{"compound": "W₃MoS₄Se₄", "space_group": "Pmm2, orthorhombic", "system": "biaxial ε∥ = -1%, (010) plane", "method": "PBE+D3(BJ)", "atomic volume [A^3/atom]": 18.3}
{"compound": "NiZnAl₂", "space_group": "P2₁/m, monoclinic", "system": "biaxial ε∥ = -2%, (010) plane", "method": "PBE", "atomic volume [A^3/atom]": 14.2}
{"compound": "MgZnSi₂N₄", "space_group": "P2₁, monoclinic", "method": "MACE-MPA-0 (machine-learned potential)", "atomic volume [A^3/atom]": 10.8}
{"compound": "manganese monoantimonide", "space_group": "P6₃/mmc, hexagonal", "method": "PBEsol", "atomic volume [A^3/atom]": 18.8, "expt.": "volume = 21.57 Å³/atom (diffraction)"}
{"compound": "SmRh2InBi", "space_group": "I4mm", "method": "PBEsol", "atomic volume [A^3/atom]": 22.3}
{"compound": "TaW₃Si₈", "space_group": "I4/mmm, tetragonal", "system": "under uniaxial strain of +3% in the [001] direction", "method": "PBE", "atomic volume [A^3/atom]": 14.2}
{"compound": "SnSiGe₂", "space_group": "R3m, rhombohedral", "system": "biaxial ε∥ = +1.6%, (0001) plane", "method": "MACE-MPA-0 (machine-learned potential)", "atomic volume [A^3/atom]": 25.8}
{"compound": "Ta₂MoN₃", "space_group": "P-6, hexagonal", "method": "PBEsol", "atomic volume [A^3/atom]": 11.0}